Computed values

Experimentally, InTe (Fm-3m) has a volume of 29.22 Å³/atom (diffraction). PBE+D3(BJ) gives rhombohedral InTe in R3m a volume per atom of 35.2 Å3/atom.
DFT (PBEsol) gives monoclinic Zr5CN4 in C2/m a volume per atom of 12.0 Å3/atom.